Simulation summary

At the DFT (PBE) level, B2RuTb [Pnma, no. 62] shows a volume of 13 Å³/atom.

According to DFT (r2SCAN), As2BaSn2 [P-3m1, no. 164] has a volume of 32 Å³/atom.

According to DFT (PBE), AlBNb [Cmcm, no. 63] has a volume of 13 Å³/atom.

Experiment gives SbSeI (Pnma) a volume of 31.15 Å³/atom (diffraction). At the optB86b-vdW level, antimony selenide iodide (SbSeI) [Pnma, no. 62] shows a volume of 32 Å³/atom.

At the r2SCAN+rVV10 level, EuSnBi [I41/amd] shows a volume of 29 Å³/atom.

According to HSEsol, radium telluride (RaTe) [Pm-3m, no. 221] has a volume of 39 Å³/atom.

At the r2SCANh level, calcium hafnium oxide (CaHfO3) [Cmcm, no. 63] shows a volume of 12 Å³/atom.

At the hybrid DFT (HSE06) level, AcO8RbW2 [I-4, no. 82] shows a volume of 16 Å³/atom.

According to DFT (PBE), AlF6KMg [F-43m, no. 216] has a volume of 13 Å³/atom.

According to HSEsol, Cl7GeLa [P-3, no. 147] has a volume of 42 Å³/atom.

At the DFT (PBE) level, HgRb2Te2 [Ibam, no. 72] shows a volume of 44 Å³/atom.

At the DFT (r2SCAN) level, FeRb2Te2 [Ibam, no. 72] shows a volume of 39 Å³/atom.

According to DFT (r2SCAN), CuMnO5P [C2/c, no. 15] has a volume of 11 Å³/atom.

According to DFT (r2SCAN), KFeAs2 [P21/m] has a volume of 24 Å³/atom.

In experiments on H3O9P3Sb2 (P-1), the volume is 13.85 Å³/atom (diffraction). At the r2SCAN+rVV10 level, H3O9P3Sb2 [P-1, no. 2] shows a volume of 14 Å³/atom.

At the rev-vdW-DF2 level, AgAuBr4 [P21/c] shows a volume of 28 Å³/atom.